Simulation summary

Q: What does r2SCAN give for orthorhombic GdLuSc2Al4 (space group Pmmm)?
A: The largest site-resolved magnetic moment is 7.27 μ_B, the spontaneous magnetization is 0.50 T, the abs(P(EF)) is 13 % and the magnetic energy difference ΔE = E_other − EFM (lowest-energy other order) is 13 meV per magnetic atom.

Task: estimate the r²SCAN+U result for monoclinic Ni3Mn4F14 (space group C2/m).
Answer: largest site-resolved magnetic moment 4.25 μ_B, spontaneous magnetization 0.65 T and magnetic energy difference ΔE = E_other − EFM (lowest-energy other order) -30.2 meV per magnetic atom

Q: What does PBE give for tetragonal CeCu2Si2 (space group I4/mmm)?
A: The largest site-resolved magnetic moment is 0.36 μ_B, the spontaneous magnetization is 0.00 T, the abs(P(EF)) is 0.0 % and the magnetic energy difference ΔE = E_other − EFM (lowest-energy other order) is -2 meV per magnetic atom.
Experiment gives it an ordered moment of 0.1 μB (ThCr2Si2 type, for Ce, incommensurate spin-density-wave order, neutron diffraction).

Q: What does r²SCAN+rVV10 give for monoclinic PdVO3(SO4) (space group P21)?
A: The largest site-resolved magnetic moment is 0.55 μ_B, the spontaneous magnetization is 0.00 T and the magnetic energy difference ΔE = E_other − EFM (lowest-energy other order) is -8 meV per magnetic atom.

Q: What does r2SCAN give for GdCo2IrB2 (space group Cmmm)?
A: The largest site-resolved magnetic moment is 7.04 μ_B, the spontaneous magnetization is 0.00 T, the abs(P(EF)) is 0.0 % and the magnetic energy difference ΔE = E_other − EFM (lowest-energy other order) is -23 meV per magnetic atom.

Task: estimate the r²SCAN+U result for monoclinic Li2Fe3RuO8 (space group C2/m).
Answer: largest site-resolved magnetic moment 3.87 μ_B, spontaneous magnetization 0.16 T and magnetic energy difference ΔE = E_other − EFM (lowest-energy other order) -85 meV per magnetic atom

Q: What does r²SCAN+U give for CoF3 (space group C2/m)?
A: The largest site-resolved magnetic moment is 3.10 μ_B, the spontaneous magnetization is 0.00 T and the magnetic energy difference ΔE = E_other − EFM (lowest-energy other order) is -158.4 meV per magnetic atom.
Experimentally, CoF3 (rhombohedral VF3 type, R-3c) has an ordered moment of 4.4 μB (for Co, neutron diffraction).

Q: What does r²SCAN+U give for quadruple perovskite YCu3Fe4O12 (space group Im-3)?
A: The largest site-resolved magnetic moment is 3.90 μ_B, the spontaneous magnetization is 0.00 T and the magnetic energy difference ΔE = E_other − EFM (lowest-energy other order) is -199 meV per magnetic atom.

Q: What does r2SCAN give for monoclinic Rb2CrHf2O6 (space group C2/m) (remark: the magnetic order is undecided)?
A: The largest site-resolved magnetic moment is 3.12 μ_B, the spontaneous magnetization is 0.27 T and the magnetic energy difference ΔE = E_other − EFM (lowest-energy other order) is 0.0 meV per magnetic atom.

Q: What does r2SCAN give for hexagonal Ca2Tb3Si3 (space group P63/mcm) (remark: 4f moments left out)?
A: The largest site-resolved magnetic moment is 0.07 μ_B, the spontaneous magnetization is 0.05 T, the abs(P(EF)) is 14 % and the magnetic energy difference ΔE = E_other − EFM (lowest-energy other order) is 29 meV per magnetic atom.

Q: What does r²SCAN+rVV10 give for YMn6Sn6 (space group P6/mmm) (remark: the magnetic order is undecided)?
A: The largest site-resolved magnetic moment is 3.66 μ_B, the spontaneous magnetization is 0.95 T, the abs(P(EF)) is 52 % and the magnetic energy difference ΔE = E_other − EFM (lowest-energy other order) is 2 meV per magnetic atom.
Experiment gives it an ordered moment of 1.95 μB (single crystal, for Mn, 1.5 K, single-crystal neutron diffraction).

Task: estimate the r2SCAN result for orthorhombic Na3NiO4 (space group Pmn21).
Answer: largest site-resolved magnetic moment 2.15 μ_B and spontaneous magnetization 0.49 T

Q: What does r²SCAN+U give for monoclinic RbFeCr2O8 (space group C2/m)?
A: The largest site-resolved magnetic moment is 3.99 μ_B, the spontaneous magnetization is 0.00 T and the magnetic energy difference ΔE = E_other − EFM (lowest-energy other order) is -7 meV per magnetic atom.

Task: estimate the r²SCAN+U result for trigonal Cs3Fe2Cl9 (space group P-3m1).
Answer: largest site-resolved magnetic moment 3.98 μ_B, spontaneous magnetization 0.00 T and magnetic energy difference ΔE = E_other − EFM (lowest-energy other order) -59 meV per magnetic atom
As measured, Cs3Fe2Cl9 (hexagonal, P63/mmc) has an ordered moment of 4.23 μB (for Fe, 1.6 K, powder neutron diffraction).

Task: estimate the r2SCAN result for monoclinic MnCrSe2 (space group C2/m).
Answer: largest site-resolved magnetic moment 4.35 μ_B, spontaneous magnetization 0.00 T and magnetic energy difference ΔE = E_other − EFM (lowest-energy other order) -112 meV per magnetic atom

Task: estimate the PBE result for trigonal NiPtF6 (space group P-31c).
Answer: largest site-resolved magnetic moment 1.60 μ_B, spontaneous magnetization 0.00 T and magnetic energy difference ΔE = E_other − EFM (lowest-energy other order) -13 meV per magnetic atom
When NiPtF6 (phase not stated) is measured, the saturation moment per atom is 0.138 μB (4.2 K).

Q: What does r2SCAN give for tetragonal KCoN (space group P42/mmc)?
A: The largest site-resolved magnetic moment is 1.85 μ_B, the spontaneous magnetization is 0.00 T and the magnetic energy difference ΔE = E_other − EFM (lowest-energy other order) is -368.7 meV per magnetic atom.

Task: estimate the PBEsol result for orthorhombic CuHCl2F (space group Pnma).
Answer: largest site-resolved magnetic moment 0.27 μ_B, spontaneous magnetization 0.00 T, abs(P(EF)) 0.0 % and magnetic energy difference ΔE = E_other − EFM (lowest-energy other order) -5 meV per magnetic atom

Task: estimate the r2SCAN result for tetragonal ScTiGe (space group I4/mmm).
Answer: largest site-resolved magnetic moment 0.91 μ_B, spontaneous magnetization 0.34 T, abs(P(EF)) 42 % and magnetic energy difference ΔE = E_other − EFM (lowest-energy other order) 34 meV per magnetic atom

Task: estimate the r²SCAN+U result for Sr2FeO3F (space group P4/nmm).
Answer: largest site-resolved magnetic moment 3.78 μ_B, spontaneous magnetization 0.00 T and magnetic energy difference ΔE = E_other − EFM (lowest-energy other order) -214 meV per magnetic atom

Task: estimate the r²SCAN+rVV10 result for orthorhombic CsVMnAs2 (space group Cccm).
Answer: largest site-resolved magnetic moment 3.90 μ_B, spontaneous magnetization 0.00 T and magnetic energy difference ΔE = E_other − EFM (lowest-energy other order) -88 meV per magnetic atom

Q: What does r²SCAN+rVV10 give for GdBi (space group Fm-3m)?
A: The largest site-resolved magnetic moment is 7.10 μ_B, the spontaneous magnetization is 0.00 T, the abs(P(EF)) is 0.0 % and the magnetic energy difference ΔE = E_other − EFM (lowest-energy other order) is -11.7 meV per magnetic atom.

Task: estimate the r2SCAN result for tetragonal K2AgCuF6 (space group P4/mbm).
Answer: largest site-resolved magnetic moment 0.72 μ_B, spontaneous magnetization 0.00 T, abs(P(EF)) 0.0 % and magnetic energy difference ΔE = E_other − EFM (lowest-energy other order) -18 meV per magnetic atom

Task: estimate the r2SCAN result for monoclinic Na2SrMnV2O8 (space group P21/c) (remark: the magnetic order is undecided).
Answer: largest site-resolved magnetic moment 4.06 μ_B and spontaneous magnetization 0.32 T

Q: What does r²SCAN+U give for orthorhombic NaVCl3 (space group Cmcm)?
A: The largest site-resolved magnetic moment is 2.44 μ_B, the spontaneous magnetization is 0.00 T and the magnetic energy difference ΔE = E_other − EFM (lowest-energy other order) is -117 meV per magnetic atom.

Task: estimate the r²SCAN+U result for orthorhombic CrNbO4 (chromium niobate) (space group Imma).
Answer: largest site-resolved magnetic moment 2.43 μ_B, spontaneous magnetization 0.00 T and magnetic energy difference ΔE = E_other − EFM (lowest-energy other order) -7 meV per magnetic atom

Q: What does r2SCAN give for monoclinic LiCuMnSe2 (space group P2/m)?
A: The largest site-resolved magnetic moment is 4.09 μ_B, the spontaneous magnetization is 0.00 T and the magnetic energy difference ΔE = E_other − EFM (lowest-energy other order) is -183 meV per magnetic atom.

Q: What does PBE give for Ba3Mn(CN)3 (space group P63/m)?
A: The largest site-resolved magnetic moment is 0.81 μ_B, the spontaneous magnetization is 0.00 T, the abs(P(EF)) is 0.0 % and the magnetic energy difference ΔE = E_other − EFM (lowest-energy other order) is -22 meV per magnetic atom.

Task: estimate the r²SCAN+U result for Mn2OF2 (space group P-1).
Answer: largest site-resolved magnetic moment 4.06 μ_B, spontaneous magnetization 0.00 T and magnetic energy difference ΔE = E_other − EFM (lowest-energy other order) -64 meV per magnetic atom

Task: estimate the r2SCAN result for tetragonal BaCo2P2 (space group I4/mmm) (remark: the magnetic order is undecided).
Answer: largest site-resolved magnetic moment 0.56 μ_B, spontaneous magnetization 0.14 T, abs(P(EF)) 41 % and magnetic energy difference ΔE = E_other − EFM (lowest-energy other order) 1 meV per magnetic atom

Q: What does r²SCAN+U give for CeMn3Cr4O12 (space group Im-3)?
A: The largest site-resolved magnetic moment is 3.44 μ_B, the spontaneous magnetization is 1.32 T and the magnetic energy difference ΔE = E_other − EFM (lowest-energy other order) is -10 meV per magnetic atom.

Q: What does r²SCAN+U+rVV10 give for orthorhombic Na2MnI4 (space group Pbam)?
A: The largest site-resolved magnetic moment is 4.63 μ_B, the spontaneous magnetization is 0.00 T and the magnetic energy difference ΔE = E_other − EFM (lowest-energy other order) is -1 meV per magnetic atom.